Relaxed structures from a DFT study of Co on Si's site in ZrSiO4 (I41/amd)

They can include metastable forms and reference structures, such as a clean host or a free molecule. Learned potentials proposed many of the starting structures, and made any amorphous part.

A periodic cell (CoO64Si15Zr16, atomic moments summing to 4.8 μB), relaxed in r2SCAN with forces of up to 0.24 eV/Å left:
96
Lattice="6.6226 -6.6226 5.988 6.6226 6.6226 5.988 -6.6226 -6.6226 5.988" pbc="T T T"
O -1.218 -1.646 2.664
O 1.22 -1.646 2.667
Si 0 -1.649 3.737
Zr 3.348 1.655 3.775
O 3.314 -2.875 4.171
O 3.321 -0.438 4.17
O -0.001 -2.872 4.809
O -0.001 -0.432 4.815
Zr 0 -4.967 5.239
Si 3.312 -1.656 5.241
O -4.536 -4.966 5.666
O -2.095 -4.967 5.672
O 2.096 -4.968 5.671
O 4.536 -4.969 5.664
O 2.099 1.654 5.706
O 4.544 1.655 5.681
O 2.09 -1.655 6.308
O 4.532 -1.647 6.31
Si -3.319 -4.968 6.743
Si 3.32 -4.968 6.742
Zr -0.001 -1.657 6.731
Zr 6.623 -1.621 6.704
Zr 6.625 4.931 6.706
Si 3.325 1.654 6.758
O 6.624 -6.257 7.045
O 6.622 -3.677 7.046
O 0 -6.185 7.153
O 0.002 -3.749 7.153
O 6.623 0.444 7.167
O 6.622 2.867 7.167
O -3.321 -6.187 7.813
O 3.321 -6.186 7.815
O -3.322 -3.75 7.816
O 3.322 -3.749 7.813
O 3.33 0.433 7.824
O 3.33 2.877 7.823
Zr -3.314 -8.278 8.23
Zr 3.316 -8.276 8.236
Si 0 -4.967 8.224
Co 6.623 -4.967 8.234
Zr 3.314 -1.659 8.233
Si 6.623 1.655 8.245
O -1.222 -8.26 8.644
O 1.223 -8.259 8.645
O -1.223 -1.675 8.645
O 1.223 -1.675 8.644
O 5.404 -1.666 8.655
O 7.841 -1.666 8.653
O -1.213 -4.967 9.3
O 1.213 -4.968 9.3
O 5.404 1.654 9.315
O 7.841 1.656 9.315
O 5.334 -4.967 9.422
O 7.913 -4.97 9.423
Si 0 -8.264 9.71
Si 0.001 -1.67 9.709
Si 6.623 -1.664 9.725
Zr 3.313 1.656 9.738
Zr 9.931 1.655 9.735
Zr 3.277 -4.967 9.765
O 3.311 -9.498 10.158
O 3.304 -7.058 10.16
O 3.303 -2.874 10.157
O 9.941 -2.876 10.159
O 3.31 -0.436 10.16
O 9.934 -0.437 10.159
O -0.001 -9.491 10.761
O 0 -7.046 10.788
O 0 -2.888 10.787
O 6.625 -2.881 10.802
O 0.001 -0.445 10.762
O 6.624 -0.441 10.797
Zr 0.001 -11.59 11.192
Si 3.311 -8.278 11.228
Zr 0 -4.966 11.226
Si 3.312 -1.657 11.228
Si 9.935 -1.657 11.228
Zr 6.621 -4.969 11.265
O 2.079 -4.967 11.669
O 4.523 -4.966 11.694
O 2.091 -8.272 12.296
O 4.531 -8.279 12.297
O 2.092 -1.665 12.297
O 4.533 -1.658 12.295
O 8.715 -1.657 12.298
O 11.154 -1.663 12.297
Si 3.298 -4.967 12.746
Zr 6.622 -1.654 12.718
O 6.623 -6.192 13.157
O 6.624 -3.742 13.158
O 3.292 -6.19 13.81
O 3.293 -3.746 13.812
Zr 3.31 -8.281 14.22
Si 6.623 -4.967 14.222
O 5.399 -4.968 15.287
O 7.847 -4.967 15.286

A periodic cell (CoO64Si15Zr16, charge +2, atomic moments summing to 0.9 μB), relaxed in r2SCAN with forces of up to 0.19 eV/Å left:
96
Lattice="6.6226 -6.6226 5.988 6.6226 6.6226 5.988 -6.6226 -6.6226 5.988" pbc="T T T"
O -1.211 -1.641 2.658
O 1.212 -1.639 2.66
Si 0 -1.648 3.745
Zr 3.412 1.652 3.739
O 3.313 -2.877 4.165
O 3.313 -0.433 4.167
O 0.001 -2.87 4.812
O -0.001 -0.413 4.805
Zr 0 -4.971 5.235
Si 3.313 -1.658 5.239
O 2.101 1.653 5.639
O -4.557 -4.972 5.673
O -2.101 -4.97 5.664
O 2.102 -4.971 5.664
O 4.558 -4.971 5.671
O 4.546 1.653 5.664
O 2.092 -1.658 6.31
O 4.539 -1.659 6.309
Si -3.322 -4.971 6.732
Si 3.323 -4.971 6.731
Zr 0 -1.665 6.737
Zr 6.624 -1.561 6.736
Si 3.316 1.652 6.729
Zr 6.624 4.866 6.736
O 6.622 -6.197 7.114
O 6.623 -3.743 7.115
O 0.001 -6.191 7.151
O 0.001 -3.749 7.151
O 6.623 0.451 7.163
O 6.624 2.855 7.166
O -3.327 -6.185 7.817
O 3.329 -6.184 7.816
O -3.33 -3.758 7.818
O 3.33 -3.759 7.817
O 3.314 0.433 7.8
O 3.314 2.871 7.8
Zr -3.304 -8.29 8.23
Zr 3.306 -8.289 8.234
Si 0.001 -4.97 8.209
Co 6.624 -4.971 8.232
Zr 3.306 -1.653 8.23
Si 6.624 1.652 8.255
O 5.411 -1.677 8.647
O 7.836 -1.676 8.647
O -1.218 -8.278 8.663
O 1.219 -8.278 8.662
O -1.22 -1.662 8.662
O 1.221 -1.661 8.663
O -1.201 -4.971 9.3
O 1.203 -4.971 9.3
O 5.396 -4.973 9.347
O 7.852 -4.979 9.348
O 5.401 1.651 9.311
O 7.845 1.651 9.312
Si 0.001 -8.278 9.735
Zr 3.214 -4.97 9.728
Si 0.001 -1.663 9.732
Si 6.624 -1.671 9.733
Zr 3.318 1.653 9.729
Zr 9.928 1.653 9.726
O 3.311 -9.501 10.153
O 3.311 -7.054 10.155
O 3.312 -2.885 10.153
O 9.934 -2.885 10.153
O 3.312 -0.44 10.153
O 9.936 -0.44 10.153
O 0.001 -9.494 10.822
O 0 -7.047 10.798
O 0 -2.892 10.798
O 6.624 -2.908 10.789
O 6.624 -0.45 10.801
O 0 -0.449 10.822
Zr 0.002 -11.593 11.136
Si 3.311 -8.281 11.225
Zr 0.001 -4.967 11.226
Si 3.312 -1.661 11.226
Si 9.935 -1.661 11.226
Zr 6.622 -4.971 11.319
O 4.523 -4.969 11.628
O 2.078 -4.97 11.652
O 2.085 -8.281 12.297
O 4.531 -8.282 12.298
O 2.086 -1.66 12.297
O 4.532 -1.661 12.298
O 8.716 -1.66 12.299
O 11.16 -1.66 12.298
Si 3.308 -4.97 12.717
Zr 6.622 -1.652 12.723
O 6.624 -6.19 13.153
O 6.624 -3.749 13.153
O 3.31 -6.189 13.788
O 3.31 -3.752 13.789
Zr 3.319 -8.274 14.218
Si 6.624 -4.97 14.219
O 5.404 -4.97 15.286
O 7.843 -4.97 15.286

A periodic cell (CoO64Si15Zr16, charge +2, net moment 1 μB), relaxed in HSE06 with forces of up to 0.11 eV/Å left:
96
Lattice="6.6226 -6.6226 5.988 6.6226 6.6226 5.988 -6.6226 -6.6226 5.988" pbc="T T T"
O -1.207 -1.643 2.654
O 1.208 -1.642 2.653
Si 0.001 -1.646 3.744
Zr 3.426 1.653 3.737
O 3.313 -2.874 4.159
O 3.315 -0.434 4.161
O 0.001 -2.861 4.819
O 0 -0.408 4.803
Zr 0.002 -4.971 5.238
Si 3.314 -1.656 5.237
O 2.105 1.652 5.628
O -4.558 -4.971 5.671
O -2.107 -4.97 5.656
O 2.108 -4.971 5.657
O 4.559 -4.971 5.671
O 4.544 1.652 5.661
O 2.097 -1.656 6.315
O 4.535 -1.656 6.314
Si -3.322 -4.971 6.731
Si 3.324 -4.971 6.731
Zr 0.002 -1.67 6.738
Zr 6.623 -1.551 6.739
Si 3.312 1.652 6.728
Zr 6.623 4.856 6.738
O 0 -6.187 7.146
O 6.622 -6.181 7.139
O 0.001 -3.754 7.146
O 6.623 -3.76 7.14
O 6.623 0.455 7.16
O 6.624 2.85 7.16
O -3.324 -6.179 7.822
O 3.326 -6.179 7.822
O -3.325 -3.763 7.822
O 3.326 -3.762 7.822
O 3.311 0.439 7.805
O 3.311 2.866 7.805
Zr -3.303 -8.289 8.233
Zr 3.304 -8.289 8.23
Si 0.001 -4.97 8.206
Co 6.624 -4.971 8.234
Zr 3.304 -1.652 8.231
Si 6.623 1.652 8.257
O 5.415 -1.675 8.641
O 7.832 -1.675 8.641
O -1.213 -8.282 8.658
O 1.214 -8.282 8.659
O -1.213 -1.659 8.658
O 1.214 -1.659 8.659
O -1.195 -4.97 9.304
O 1.197 -4.971 9.304
O 5.407 -4.972 9.313
O 7.84 -4.974 9.313
O 5.407 1.652 9.318
O 7.839 1.652 9.318
Si 0.001 -8.281 9.736
Zr 3.199 -4.97 9.723
Si 0.001 -1.66 9.736
Si 6.623 -1.673 9.731
Zr 3.322 1.652 9.726
Zr 9.924 1.652 9.729
O 3.31 -9.496 10.147
O 3.309 -7.058 10.149
O 3.309 -2.884 10.149
O 9.938 -2.884 10.149
O 3.311 -0.445 10.147
O 9.936 -0.445 10.147
O 0.001 -9.488 10.835
O 0.001 -7.05 10.804
O 0.001 -2.891 10.804
O 6.623 -2.911 10.789
O 0.001 -0.453 10.835
O 6.623 -0.459 10.807
Zr 0 -11.593 11.124
Si 3.31 -8.279 11.226
Zr 0 -4.97 11.227
Si 3.31 -1.662 11.226
Si 9.937 -1.662 11.226
Zr 6.624 -4.971 11.332
O 2.08 -4.971 11.648
O 4.518 -4.97 11.615
O 2.088 -8.278 12.303
O 4.527 -8.279 12.304
O 2.089 -1.663 12.303
O 4.527 -1.662 12.304
O 8.719 -1.662 12.303
O 11.159 -1.663 12.302
Si 3.312 -4.971 12.715
Zr 6.624 -1.648 12.726
O 6.623 -6.183 13.148
O 6.623 -3.758 13.148
O 3.313 -6.184 13.793
O 3.312 -3.758 13.793
Zr 3.32 -8.274 14.221
Si 6.624 -4.97 14.221
O 5.41 -4.97 15.292
O 7.836 -4.97 15.293

A periodic cell (CoO64Si15Zr16, charge +1, net moment 2 μB), relaxed in HSE06 with forces of up to 0.20 eV/Å left:
96
Lattice="6.6226 -6.6226 5.988 6.6226 6.6226 5.988 -6.6226 -6.6226 5.988" pbc="T T T"
O -1.208 -1.631 2.655
O 1.209 -1.631 2.657
Si 0 -1.644 3.744
Zr 3.376 1.655 3.749
O 3.31 -2.866 4.161
O 3.315 -0.434 4.166
O 0.001 -2.868 4.812
O 0 -0.434 4.829
Zr -0.001 -4.967 5.238
Si 3.314 -1.654 5.242
O 4.534 -4.967 5.649
O -4.534 -4.968 5.651
O -2.1 -4.968 5.668
O 2.101 -4.968 5.666
O 2.11 1.655 5.662
O 4.543 1.655 5.663
O 2.099 -1.658 6.32
O 4.536 -1.654 6.314
Si -3.324 -4.968 6.736
Si 3.325 -4.967 6.734
Zr -0.001 -1.663 6.735
Zr 6.624 -1.592 6.729
Si 3.321 1.655 6.741
Zr 6.624 4.902 6.731
O 0.001 -6.183 7.149
O 6.622 -6.155 7.066
O 0.001 -3.752 7.149
O 6.623 -3.78 7.067
O 6.623 0.448 7.164
O 6.623 2.862 7.164
O -3.335 -6.177 7.824
O 3.336 -6.176 7.824
O -3.337 -3.759 7.824
O 3.337 -3.76 7.824
O 3.325 0.439 7.816
O 3.324 2.871 7.815
Zr -3.309 -8.283 8.229
Zr 3.31 -8.282 8.238
Si 0 -4.967 8.217
Co 6.623 -4.968 8.234
Zr 3.309 -1.654 8.234
Si 6.623 1.656 8.252
O 5.415 -1.681 8.644
O 7.831 -1.681 8.644
O -1.216 -8.265 8.653
O 1.216 -8.265 8.652
O -1.216 -1.67 8.652
O 1.217 -1.67 8.652
O -1.207 -4.967 9.304
O 1.208 -4.967 9.304
O 5.406 1.655 9.318
O 7.839 1.655 9.319
O 5.436 -4.968 9.402
O 7.81 -4.97 9.402
Si 0.001 -8.269 9.727
Zr 3.248 -4.967 9.741
Si 0 -1.666 9.726
Si 6.623 -1.669 9.734
Zr 3.319 1.656 9.734
Zr 9.927 1.656 9.729
O 3.313 -9.491 10.149
O 3.314 -0.445 10.148
O 9.932 -0.445 10.148
O 3.309 -7.054 10.154
O 3.309 -2.879 10.153
O 9.936 -2.879 10.153
O 0 -9.481 10.805
O 0 -7.046 10.804
O 0 -2.887 10.804
O 6.624 -2.88 10.817
O 0 -0.455 10.806
O 6.624 -0.444 10.801
Zr 0.002 -11.59 11.152
Si 3.309 -8.276 11.227
Zr 0.002 -4.967 11.228
Si 3.31 -1.658 11.228
Si 9.937 -1.659 11.228
Zr 6.622 -4.969 11.305
O 2.08 -4.967 11.652
O 4.514 -4.967 11.651
O 2.088 -8.276 12.301
O 4.523 -8.282 12.306
O 2.087 -1.658 12.301
O 4.524 -1.653 12.306
O 8.723 -1.654 12.308
O 11.157 -1.658 12.302
Si 3.302 -4.967 12.73
Zr 6.621 -1.649 12.722
O 6.624 -6.186 13.155
O 6.624 -3.749 13.155
O 3.298 -6.184 13.803
O 3.298 -3.751 13.803
Zr 3.315 -8.275 14.219
Si 6.623 -4.967 14.221
O 5.406 -4.967 15.29
O 7.84 -4.967 15.289

A periodic cell (CoO64Si15Zr16, charge -1, net moment 4 μB), relaxed in HSE06:
96
Lattice="6.6226 -6.6226 5.988 6.6226 6.6226 5.988 -6.6226 -6.6226 5.988" pbc="T T T"
O -1.215 -1.631 2.663
O 1.221 -1.638 2.67
Si 0.001 -1.649 3.737
Zr 3.288 1.653 3.788
O 3.314 -2.873 4.169
O 3.328 -0.446 4.166
O -0.001 -2.876 4.806
O -0.011 -0.456 4.838
Zr 0 -4.967 5.238
Si 3.312 -1.656 5.24
O -4.511 -4.957 5.642
O 4.511 -4.979 5.641
O -2.091 -4.967 5.674
O 2.092 -4.969 5.673
O 2.108 1.659 5.744
O 4.54 1.655 5.678
O 2.095 -1.655 6.311
O 4.522 -1.641 6.314
Si -3.318 -4.968 6.743
Si 3.319 -4.967 6.743
Zr -0.002 -1.661 6.723
Zr 6.622 -1.678 6.693
Zr 6.625 4.989 6.693
Si 3.34 1.657 6.773
O 6.651 -6.249 6.971
O 6.595 -3.686 6.971
O 0.001 -6.179 7.148
O 0 -3.756 7.148
O 6.622 0.438 7.164
O 6.624 2.873 7.164
O -3.329 -6.188 7.81
O 3.336 -6.182 7.817
O -3.336 -3.753 7.817
O 3.329 -3.747 7.81
O 3.343 0.436 7.841
O 3.347 2.878 7.84
Zr -3.32 -8.271 8.233
Zr 3.323 -8.268 8.235
Si 0 -4.968 8.234
Co 6.623 -4.967 8.233
Zr 3.321 -1.664 8.234
Si 6.623 1.655 8.234
O -1.218 -8.247 8.627
O 1.223 -8.243 8.627
O -1.222 -1.692 8.628
O 1.219 -1.689 8.626
O 5.403 -1.675 8.658
O 7.838 -1.682 8.652
O -1.217 -4.968 9.305
O 1.217 -4.966 9.305
O 5.411 1.656 9.319
O 7.835 1.655 9.319
O 7.904 -4.996 9.496
O 5.342 -4.939 9.496
Si 0.002 -8.251 9.695
Si -0.001 -1.685 9.694
Si 6.623 -1.663 9.725
Zr 3.318 1.657 9.744
Zr 9.929 1.653 9.742
Zr 3.335 -4.966 9.777
O 3.316 -9.491 10.152
O 3.304 -7.065 10.156
O 3.296 -2.867 10.153
O 9.942 -2.87 10.156
O 3.31 -0.439 10.158
O 9.93 -0.444 10.152
O 0.004 -9.482 10.723
O -0.004 -0.453 10.723
O 0 -7.05 10.789
O 0.001 -2.885 10.789
O 6.634 -2.857 10.826
O 6.624 -0.436 10.794
Zr 0.001 -11.59 11.21
Si 3.312 -8.279 11.228
Zr 0.001 -4.968 11.23
Zr 6.623 -4.967 11.246
Si 3.312 -1.656 11.228
Si 9.934 -1.656 11.228
O 2.083 -4.967 11.666
O 4.515 -4.972 11.733
O 2.098 -8.271 12.299
O 4.524 -8.283 12.304
O 2.101 -1.672 12.302
O 4.529 -1.658 12.299
O 8.723 -1.651 12.304
O 11.148 -1.664 12.299
Zr 6.625 -1.652 12.711
Si 3.283 -4.969 12.761
O 6.623 -6.194 13.161
O 6.624 -3.741 13.161
O 3.276 -6.19 13.827
O 3.28 -3.748 13.829
Zr 3.3 -8.29 14.221
Si 6.623 -4.967 14.222
O 5.396 -4.968 15.283
O 7.85 -4.967 15.283

A periodic cell (CoO64Si15Zr16, charge -2, net moment 3 μB), relaxed in HSE06:
96
Lattice="6.6226 -6.6226 5.988 6.6226 6.6226 5.988 -6.6226 -6.6226 5.988" pbc="T T T"
O -1.22 -1.63 2.67
O 1.222 -1.631 2.671
Si 0 -1.647 3.732
Zr 3.261 1.655 3.808
O 3.311 -2.872 4.17
O 3.329 -0.449 4.167
O 0 -2.879 4.799
O -0.001 -0.468 4.845
Zr 0 -4.967 5.24
Si 3.312 -1.656 5.24
O -4.5 -4.966 5.635
O 4.501 -4.969 5.635
O -2.088 -4.967 5.68
O 2.089 -4.968 5.68
O 4.548 1.655 5.691
O 2.113 1.655 5.788
O 2.096 -1.657 6.309
O 4.518 -1.639 6.313
Si -3.32 -4.967 6.747
Si 3.321 -4.968 6.747
Zr 0 -1.657 6.719
Zr 6.623 -1.707 6.671
Zr 6.623 5.017 6.672
Si 3.354 1.655 6.789
O 6.625 -6.283 6.909
O 6.622 -3.652 6.909
O 0 -6.178 7.142
O 0.001 -3.757 7.143
O 6.623 0.437 7.169
O 6.623 2.873 7.169
O -3.336 -6.189 7.808
O 3.337 -6.188 7.81
O -3.337 -3.747 7.81
O 3.337 -3.746 7.808
O 3.363 0.432 7.853
O 3.363 2.879 7.853
Zr -3.325 -8.265 8.234
Zr 3.326 -8.264 8.234
Si 0 -4.967 8.235
Co 6.623 -4.967 8.234
Zr 3.325 -1.67 8.233
Si 6.623 1.655 8.233
O -1.223 -8.228 8.614
O 1.224 -8.227 8.615
O -1.223 -1.708 8.615
O 1.224 -1.707 8.614
O 5.401 -1.682 8.659
O 7.844 -1.682 8.658
O -1.218 -4.967 9.298
O 1.218 -4.968 9.299
O 5.412 1.655 9.325
O 7.833 1.655 9.325
O 5.307 -4.966 9.559
O 7.939 -4.969 9.559
Si 0 -8.236 9.678
Si 0 -1.699 9.678
Si 6.623 -1.665 9.72
Zr 3.313 1.656 9.748
Zr 9.933 1.655 9.748
Zr 3.362 -4.967 9.796
O 3.314 -9.494 10.157
O 3.296 -7.072 10.156
O 3.295 -2.863 10.154
O 9.95 -2.863 10.155
O 3.313 -0.44 10.158
O 9.932 -0.441 10.157
O 0 -9.478 10.68
O 0 -0.457 10.68
O 0 -7.043 10.777
O 0.001 -2.892 10.777
O 6.624 -2.845 10.833
O 6.623 -0.434 10.788
Zr 0 -11.59 11.23
Si 3.312 -8.279 11.228
Zr 0 -4.968 11.228
Zr 6.623 -4.968 11.226
Si 3.312 -1.656 11.228
Si 9.934 -1.656 11.228
O 2.075 -4.967 11.678
O 4.511 -4.967 11.776
O 2.104 -8.263 12.3
O 4.527 -8.281 12.299
O 2.105 -1.673 12.301
O 4.527 -1.655 12.297
O 8.719 -1.654 12.298
O 11.141 -1.672 12.3
Zr 6.623 -1.655 12.708
Si 3.269 -4.968 12.777
O 6.623 -6.202 13.169
O 6.623 -3.733 13.169
O 3.26 -6.191 13.841
O 3.26 -3.744 13.841
Zr 3.297 -8.293 14.222
Si 6.623 -4.967 14.222
O 5.389 -4.967 15.275
O 7.857 -4.967 15.275

A periodic cell (CoO64Si15Zr16, charge -3, net moment 2 μB), relaxed in HSE06 with forces of up to 0.16 eV/Å left:
96
Lattice="6.6226 -6.6226 5.988 6.6226 6.6226 5.988 -6.6226 -6.6226 5.988" pbc="T T T"
O -1.225 -1.64 2.674
O 1.232 -1.634 2.688
Si -0.003 -1.652 3.731
Zr 3.277 1.643 3.836
O 3.312 -2.883 4.18
O 3.356 -0.467 4.162
O -0.003 -2.891 4.794
O -0.033 -0.495 4.863
Zr -0.006 -4.973 5.239
Si 3.307 -1.661 5.24
O 4.473 -5.001 5.616
O -4.513 -4.954 5.656
O -2.099 -4.965 5.685
O 2.077 -4.971 5.685
O 4.562 1.655 5.708
O 2.121 1.69 5.828
O 2.084 -1.655 6.3
O 4.502 -1.612 6.318
Zr 6.612 -1.691 6.643
Si 3.316 -4.97 6.748
Zr -0.007 -1.657 6.722
Zr 6.621 5.067 6.68
Si -3.327 -4.973 6.759
O 6.448 -3.594 6.846
Si 3.369 1.665 6.806
O 6.605 -6.279 6.93
O -0.003 -6.181 7.137
O -0.004 -3.76 7.141
O 6.62 0.45 7.168
O 6.626 2.882 7.175
O -3.306 -6.205 7.802
O 3.328 -6.193 7.805
O -3.342 -3.752 7.822
O 3.334 -3.736 7.792
O 3.365 0.437 7.866
O 3.384 2.886 7.871
Zr -3.323 -8.266 8.235
Zr 3.331 -8.26 8.235
Si 0.01 -4.972 8.235
Co 6.791 -4.799 8.234
Zr 3.325 -1.668 8.232
Si 6.618 1.665 8.233
O -1.218 -8.226 8.602
O 1.232 -8.206 8.596
O -1.228 -1.712 8.616
O 1.221 -1.707 8.612
O 7.838 -1.687 8.647
O 5.386 -1.651 8.666
O -1.205 -4.97 9.3
O 1.228 -4.964 9.293
O 5.409 1.652 9.33
O 7.831 1.651 9.326
O 5.311 -4.985 9.538
O 7.997 -5.142 9.622
Si 0.01 -8.222 9.662
Si -0.002 -1.7 9.679
Si 6.617 -1.672 9.709
Zr 9.933 1.649 9.743
Zr 3.412 -4.97 9.79
Zr 3.297 1.658 9.757
O 3.297 -2.856 10.148
O 3.309 -9.497 10.163
O 3.299 -7.079 10.157
O 9.942 -2.864 10.154
O 3.301 -0.435 10.169
O 9.919 -0.448 10.151
O 0.035 -9.47 10.64
O -0.005 -0.456 10.672
O 0.001 -7.028 10.759
O 0.002 -2.894 10.77
O 6.637 -2.859 10.812
O 6.626 -0.444 10.783
Si 3.309 -8.283 11.229
Zr 0.015 -4.953 11.228
Zr 6.625 -4.996 11.166
Si 3.311 -1.657 11.228
Si 9.93 -1.659 11.226
Zr -0.028 -11.587 11.29
O 2.074 -4.966 11.686
O 4.513 -4.972 11.785
O 2.104 -8.271 12.301
O 4.52 -8.294 12.305
O 2.111 -1.671 12.308
O 4.534 -1.667 12.287
O 8.716 -1.658 12.294
O 11.133 -1.669 12.299
Zr 6.625 -1.671 12.699
Si 3.268 -4.97 12.777
O 6.622 -6.208 13.173
O 6.621 -3.729 13.172
O 3.256 -6.197 13.839
O 3.261 -3.747 13.843
Zr 3.292 -8.299 14.221
Si 6.623 -4.967 14.222
O 5.382 -4.969 15.271
O 7.862 -4.97 15.272

A periodic cell (CoO64Si15Zr16, charge +3), relaxed in HSE06 with forces of up to 0.33 eV/Å left:
96
Lattice="6.6226 -6.6226 5.988 6.6226 6.6226 5.988 -6.6226 -6.6226 5.988" pbc="T T T"
O 1.194 -1.595 2.614
O -1.213 -1.753 2.657
Si 0.008 -1.657 3.738
Zr 3.481 1.654 3.788
O 3.307 -2.89 4.139
O 3.315 -0.449 4.179
O 0.025 -2.877 4.808
O 0.015 -0.418 4.796
Zr 0.029 -4.964 5.238
Si 3.307 -1.678 5.232
O -2.458 -4.975 5.588
O 2.082 -4.964 5.643
O 4.523 -4.997 5.636
O 2.154 1.646 5.639
O 4.607 1.653 5.662
O 2.098 -1.683 6.324
O 4.541 -1.674 6.29
O -5.068 -5.149 6.507
Si 3.296 -4.969 6.72
Zr 0.008 -1.649 6.748
Zr 6.62 -1.553 6.699
Si 3.369 1.648 6.704
Zr 6.63 4.799 6.739
Si -3.415 -5.012 6.869
O 6.353 -3.671 7.032
O -0.041 -6.154 7.104
O -0.029 -3.746 7.121
O 6.665 0.451 7.14
O 6.668 2.833 7.139
O 3.309 -6.178 7.805
O 3.324 -3.766 7.807
O 3.361 0.437 7.778
O 3.361 2.865 7.772
O -3.17 -6.208 7.907
O -3.284 -3.756 7.867
Co 7.099 -4.798 7.978
Zr -3.285 -8.299 8.229
Zr 3.297 -8.282 8.212
O 5.981 -6.01 8.198
Si 0.012 -4.954 8.191
Zr 3.308 -1.667 8.22
Si 6.663 1.633 8.236
O -1.203 -8.268 8.616
O 1.221 -8.212 8.607
O 7.827 -1.729 8.612
O 5.401 -1.601 8.631
O -1.2 -1.587 8.675
O 1.214 -1.613 8.68
O 5.531 -5.136 9.13
O 1.236 -4.967 9.263
O -1.141 -4.939 9.321
O 5.453 1.651 9.315
O 7.863 1.65 9.306
O 7.988 -4.887 9.366
Zr 3.4 1.647 9.593
Si 0.013 -8.228 9.679
Zr 3.23 -4.97 9.695
Si 6.616 -1.674 9.703
Zr 9.918 1.647 9.667
Si 0.007 -1.585 9.769
O 3.249 -9.522 10.123
O 3.347 -7.075 10.127
O 3.327 -2.873 10.127
O 3.26 -0.422 10.132
O 9.925 -0.427 10.125
O 9.997 -2.865 10.161
O 0.025 -9.461 10.736
O 6.583 -2.925 10.748
O 0.012 -7.029 10.777
O 0.022 -2.851 10.809
O 6.643 -0.455 10.786
O -0.008 -0.394 10.923
Zr -0.134 -11.481 11.073
Si 3.317 -8.303 11.207
Zr 0.055 -4.962 11.193
Si 3.309 -1.646 11.207
Si 9.957 -1.638 11.217
Zr 6.702 -4.972 11.302
O 2.132 -4.97 11.604
O 4.579 -4.964 11.558
O 2.095 -8.306 12.283
O 4.539 -8.304 12.288
O 4.534 -1.653 12.275
O 8.731 -1.658 12.282
O 2.097 -1.639 12.301
O 11.175 -1.611 12.306
Si 3.374 -4.971 12.668
Zr 6.625 -1.642 12.687
O 6.699 -6.162 13.146
O 6.715 -3.743 13.141
O 3.344 -6.183 13.752
O 3.339 -3.763 13.754
Zr 3.333 -8.274 14.217
Si 6.699 -4.95 14.216
O 5.431 -4.941 15.237
O 7.87 -4.961 15.369

A periodic cell (CoO64Si15Zr16, charge +3), relaxed in HSE06 with forces of up to 0.28 eV/Å left:
96
Lattice="6.6226 -6.6226 5.988 6.6226 6.6226 5.988 -6.6226 -6.6226 5.988" pbc="T T T"
O -1.213 -1.653 2.641
O 1.183 -1.555 2.62
Si -0.006 -1.621 3.743
Zr 3.405 1.617 3.856
O 3.295 -2.897 4.14
O 3.289 -0.461 4.199
O 0.01 -2.857 4.794
O -0.016 -0.403 4.823
Zr 0.031 -4.953 5.226
Si 3.288 -1.697 5.246
O -2.227 -4.97 5.602
O 4.53 -5.011 5.646
O 2.093 -4.955 5.652
O 2.151 1.629 5.716
O 4.585 1.639 5.676
O -4.85 -5.22 6.144
O 2.084 -1.701 6.341
O 4.519 -1.698 6.302
Si 3.308 -4.985 6.725
Zr 6.599 -1.587 6.695
Zr 6.609 4.811 6.742
Si -3.295 -5.103 6.758
Zr -0.007 -1.646 6.754
Si 3.378 1.634 6.754
O 6.589 -3.688 6.975
O -0.038 -6.149 7.114
O -0.027 -3.734 7.131
O 6.661 0.448 7.139
O 6.654 2.842 7.144
O 3.289 -6.196 7.806
Co 7.8 -4.602 7.832
O -3.599 -3.841 7.79
O 3.356 -3.795 7.834
O 3.374 0.423 7.82
O 3.379 2.854 7.812
O -3.207 -6.227 7.892
O 6.104 -5.64 8.101
Zr -3.302 -8.33 8.229
Zr 3.288 -8.286 8.212
Si -0.023 -4.946 8.198
Zr 3.299 -1.683 8.237
Si 6.664 1.63 8.232
O -1.224 -8.242 8.605
O 1.211 -8.212 8.607
O 7.824 -1.712 8.634
O 5.391 -1.634 8.633
O -1.224 -1.601 8.677
O 1.2 -1.605 8.693
O 5.515 -5.262 9.118
O 1.195 -4.967 9.282
O -1.217 -4.909 9.29
O 5.449 1.652 9.301
O 7.867 1.656 9.301
O 7.919 -4.829 9.498
Zr 3.396 1.637 9.625
Si -0.008 -8.211 9.668
Zr 3.193 -4.999 9.704
Si 6.603 -1.673 9.712
Zr 9.925 1.64 9.693
Si -0.017 -1.588 9.777
O 3.328 -7.094 10.136
O 3.302 -2.883 10.13
O 9.988 -2.879 10.126
O 9.913 -0.44 10.129
O 3.248 -9.548 10.157
O 3.263 -0.419 10.172
O -0.013 -9.447 10.709
O -0.02 -7.017 10.769
O -0.001 -2.859 10.809
O 6.556 -2.899 10.785
O 6.631 -0.444 10.784
O -0.038 -0.407 10.937
Zr -0.11 -11.463 11.093
Si 3.298 -8.314 11.22
Zr 0.032 -4.963 11.203
Si 3.289 -1.667 11.218
Si 9.941 -1.666 11.207
Zr 6.702 -4.947 11.322
O 4.559 -4.977 11.542
O 2.115 -4.979 11.615
O 2.075 -8.273 12.287
O 4.506 -8.347 12.32
O 2.079 -1.672 12.311
O 4.511 -1.66 12.286
O 8.719 -1.689 12.277
O 11.151 -1.646 12.302
Si 3.366 -4.979 12.665
Zr 6.612 -1.631 12.683
O 6.67 -6.163 13.16
O 6.686 -3.737 13.152
O 3.346 -6.188 13.757
O 3.343 -3.775 13.755
Zr 3.301 -8.24 14.215
Si 6.68 -4.947 14.226
O 5.421 -4.94 15.255
O 7.869 -4.955 15.35
